DFT results

monoclinic titanium(IV) oxide (C2/m, no. 12), temperature: 300 / DFT-r2SCAN / maximum directional lattice thermal conductivity at room temperature from the Boltzmann transport equation with r2SCAN 8.77 W m-1 K-1 / isotope-pure κ_ph at room temperature, averaged over directions (BTE, r2SCAN) 5.63 W m-1 K-1 / 4-phonon to total scattering rate ratio for heat-carrying modes (phonon BTE, r2SCAN, 300 K) 7.8 % / Λ_50 at room temperature (phonon BTE, r2SCAN) 38.4 nm / lattice thermal conductivity κ_a at room temperature from r2SCAN BTE calculations 4.02 W m-1 K-1 / lattice contribution to the thermal conductivity along b at room temperature (Boltzmann transport, r2SCAN meta-GGA) 8.77 W m-1 K-1; vs measured: TiO2 (tetragonal): thermal conductivity 8.4 W/(m K) (single crystal, in the basal plane, 298 K)
V2Si2O7 (P-1) / r2SCAN+U / formation energy per atom -2.81 eV per atom
spinel silver orthomolybdate / DFT-HSE06 / calculated lowest direct bandgap 3.65 eV / theoretical density 6.03 g/cc / E_compound − E_competing phases -33 meV per atom; vs measured: optical gap 3.38 eV (the highest of five samples, the lowest being 3.30 eV, at an unstated temperature, by diffuse reflectance, on a powder), density 6.179 g/cm³ (spinel (H1_1))
KGeNbO5 (P-1) / r2SCAN+rVV10 / formation energy per atom -2.45 eV per atom
LiAgBeSiTe4 (I-4) / r2SCAN+rVV10 / formation energy per atom -0.33 eV per atom
wurtzite beryllium monoxide (P6_3mc, no. 186), temperature: 300 / Boltzmann equation in r2SCAN / κ_l,avg at room temperature (r²SCAN) 379.4 W m-1 K-1 / worst-direction phonon thermal conductivity k_ph at room temperature (Boltzmann transport, r2SCAN) 376.59 W m-1 K-1 / lattice thermal conductivity anisotropy ratio κ_max/κ_min at room temperature (BTE, r2SCAN) 1.01 / r2SCAN BTE mode-averaged phonon linewidth normalized by frequency at room temperature 0.18 % / wave-like tunneling fraction of the lattice thermal conductivity at room temperature from the Boltzmann transport equation with r2SCAN 0.03 %; vs measured: thermal conductivity 240 W/(m K) (99.5% pure ceramic)
BeSn(BO3)2 (R-3) / DFT-HSE06 / calculated lowest direct bandgap 5.90 eV / theoretical density 4.83 g/cc / E_compound − E_competing phases 184 meV per atom
AuBr (P42/ncm) / DFT-r2SCAN / V/N 29.3 Å^3/atom; vs measured: volume 28.02 Å³/atom (diffraction)
Li2Cu4TaVS8 (P-42m), (001) surface / DFT-r2SCAN (remark: may be polar) / γ_surf 0.51 J/m2
hexagonal AuCu4Ca (21-30) (P-6m2, no. 187) / DFT-r2SCAN / γ_surf 1.26 J/m2
monoclinic In4S5 (C2/m, no. 12) / r2SCAN+rVV10 / B_0 57 GPa
tetragonal tungsten monophosphide (112) (I4_1md, no. 109) / DFT-r2SCAN / γ_surf 1.99 J/m2
triclinic HfPbSiO5 (P-1, no. 2) / DFT-r2SCAN / rigidity modulus 61 GPa / Young's modulus 150 GPa
tetragonal GaMg2AsN4 (I-4, no. 82) / DFT-HSE06 / calculated lowest direct bandgap 4.00 eV / bandgap calculated with spin–orbit coupling (SOC) 4.00 eV
MnFeCoAl2B2 (P2/m) / DFT-r2SCAN / B_0 176 GPa
cubic Mo4SiO8 (F-43m, no. 216), temperature: 900, bands: hse06, carriers: electrons, doping: 19 / AMSET without the carriers' screening of phonons (r2SCAN's bands fitted to HSE06's, with spin-orbit coupling) / μ_e (AMSET, 900 K) 9 cm² V⁻¹ s⁻¹ / μ_e (AMSET, 900 K, second-best axis) 9 cm² V⁻¹ s⁻¹ / fraction of electron scattering due to polar phonons in the pure crystal at 900 K 91 % / intrinsic electron–polar-phonon scattering rate at 900 K 153.3 per ps / AMSET-calculated mobility at 900 K for an electron concentration of 10¹⁹ cm⁻³ 7 cm² V⁻¹ s⁻¹ / electrical conductivity at an electron concentration of 10¹⁹ cm⁻³ and 900 K (AMSET) 12 S/cm
monoclinic Ta2Cu4Ag2TeSe7 (Pm, no. 6) / r2SCAN+rVV10 / rigidity modulus 19 GPa / Young's modulus 47 GPa
cubic Ga12PdCe4 (Im-3m, no. 229) / DFT-r2SCAN / max. atomic moment 0.73 Bohr magnetons / μ_0M 0.00 T / absolute DOS spin polarization at E_F 0.00 % / energy of the lowest non-ferromagnetic order relative to the ferromagnetic state -18 meV per magnetic atom
monoclinic monocalcium gallate (P2_1/m, no. 11) / DFT-r2SCAN / net magnetization 0.00 Bohr magnetons per atom
tetragonal Ti15Co3N11 (P4/mmm, no. 123) / DFT-r2SCAN / theoretical density 5.68 g/cc / E_compound − E_competing phases 25 meV per atom / cohesion energy 6.30 eV per atom / D(E_F) 0.40 per eV per atom
monoclinic WCrO4 (C2/m, no. 12), temperature: 300 / Boltzmann equation in the hybrid HSE06 (remark: without scattering by spins) / mean phonon thermal conductivity at room temperature from Boltzmann transport with the HSE06 hybrid functional 39.31 W m-1 K-1 / min. principal κ_L (300 K, BTE, HSE06) 26.74 W m-1 K-1 / max-to-min anisotropy ratio of the phonon thermal conductivity at room temperature from HSE06 BTE calculations 2.16
orthorhombic Sc2YO4 (023) (Cmcm, no. 63) / DFT-r2SCAN / work function 3.53 eV
hexagonal Nb2NaRbSe4 (P6_3/mmc, no. 194) / TASK / calculated offset of the lowest direct gap above the band gap from the TASK meta-GGA 0.22 eV
hexagonal Mo5Sc4C9 (P-6m2, no. 187), spin-orbit: if heavy / isotropic Eliashberg theory in r2SCAN / superconducting transition temperature from isotropic Eliashberg theory 38.4 K